Computed values

TiTaCAs in P-3m1 by DFT (r2SCAN) -> mean atomic volume 13.7 Å³ per atom
Hf4V2C3S3 in C2/c by DFT (r2SCAN) -> mean atomic volume 13.9 Å³ per atom
HgCr2O7 in P3_2 by r²SCAN+rVV10 -> mean atomic volume 13.7 Å³ per atom
Nb4V2Ge3C3 in C2/c by DFT (r2SCAN) -> mean atomic volume 13.5 Å³ per atom
Pd5Cu2Bi in I4/mmm by DFT (r2SCAN) -> mean atomic volume 15.2 Å³ per atom
Li2TbSbS4 in P2/m by DFT (r2SCAN) -> mean atomic volume 20.6 Å³ per atom
KCaCu2Cl6 in P-1 by r²SCAN+U+rVV10 -> mean atomic volume 27.3 Å³ per atom
Y2IrAl4Ge2 in I4/mmm by DFT (r2SCAN) -> mean atomic volume 19.2 Å³ per atom
RaCuAmS3 in Cmcm by DFT (r2SCAN) -> mean atomic volume 24.8 Å³ per atom
Sc2MgAu6 in C2/m by DFT (r2SCAN) -> mean atomic volume 18.2 Å³ per atom
CsLiSO3·2H2O in Cm by DFT (r2SCAN) -> mean atomic volume 12.7 Å³ per atom [expt.: volume = 12.84 Å³/atom (diffraction)]
La2PdGa in Amm2 by DFT (r2SCAN) -> mean atomic volume 26.8 Å³ per atom
LiGdP2S6 in P-1 by DFT (r2SCAN) -> mean atomic volume 22.4 Å³ per atom
PdAg5Zn6 in Immm by DFT (r2SCAN) -> mean atomic volume 15.2 Å³ per atom
Y2MgCu in P4/mmm by DFT (r2SCAN) -> mean atomic volume 24.4 Å³ per atom
LaCdNpO6 in P-31c by DFT (r2SCAN) -> mean atomic volume 15.6 Å³ per atom